How well do first-principles methods describe CsLiBaP2O7 (P21/c)?

Volume: calculated: DFT-r2SCAN 16.58 Å³/atom | lab: 16.47 Å³/atom (296 K, diffraction)